Simulation summary

Crystal; Space group; System; Method; Remark; Result; experiment
Ba2WO5; Pnma, No. 62; -; DSH; -; "calculated widest gap near the Fermi level 5.440 eV; calculated gap between filled and empty levels 5.440 eV"; band gap = 3.9 eV (powder, UV-vis diffuse reflectance)
ZrIrP; Pnma, No. 62; substitutional Te impurity at the P site, 1/8 substitution; DFT-PBEsol; -; density of states within about 0.4 eV of the Fermi level 0.336 states/eV per atom; -
Ti2PtCuAl2; P-6m2; Mn substituting for Ti, 1 in 16; MACE-MPA-0 (machine-learned potential); -; substitution energy 0.54 eV; -
Cd2HgS3; P63mc, No. 186; neutral vacant Cd site (site 2 of 2), 36-atom supercell, elemental reference states; hybrid DFT (HSE06); doubtful: it includes the strain energy of another functional's geometry; defect formation energy 5.07 eV; -
LaNi4In6; I-42m, No. 121; -; BEEF-vdW; -; calculated band gap 0.00 eV; -
K2MnHgCl6; P-1, No. 2; substitutional I impurity at the Cl site (site 2 of 3), 1/18 substitution; PBEsol+DMFT; not the ground state; "largest lasting moment of a d shell in the paramagnet 4.842 μB; largest instantaneous moment of a d shell 4.858 μB"; -
TiSi; Cmmm; (010) surface, 6.2 Å film; DFT-PBEsol; -; work function 3.65 eV; -
PtSbSe; Pmn21, No. 31; -; OFR2; doubtful: it includes the strain energy of another functional's geometry; energy of formation -0.44 eV/atom; -
Co3Pd3Ni (11-20); R3m, No. 160; thickness t = 6.5 Å; DFT (r2SCAN); -; "density of states within about 0.2 eV of the Fermi level 0.751 states/eV per atom; spin polarisation near the Fermi level -56.43 %; largest spin moment on one atom 2.166 μB"; -
SrMg2Zn2; I4/mmm, No. 139; -; DFT (r2SCAN); -; "lattice constant a 4.459 Å; lattice constant c 12.08 Å"; -
Au4Ag5 (110); I4/mmm, No. 139; thickness t = 12.2 Å; DFT-PBEsol; -; work function 4.81 eV; -
chalcopyrite MgSiAs2; I-42d; Sn substituting for As, 12.5% Sn; vdW-DF-cx; -; "net spin moment of the cell 0.924 μB; largest spin moment on one atom 0.242 μB"; -
Al8PAs6Sb; Pmm2; Te substituting for Sb, 1 in 4; DFT-PBEsol; doubtful; substitution energy 0.04 eV; -
AlBAs2 (11-20); R3m, No. 160; thickness t = 3.7 Å; r²SCAN+D3(BJ); -; electron affinity 4.31 eV; -
MoNiSi (001); Pnma, No. 62; thickness t = 10.4 Å; r²SCAN+SOC; -; surface energy 2.72 J/m2; -
RuPt; P-6m2, No. 187; -; DFT (r2SCAN); -; volume 14.5 Å³/atom; -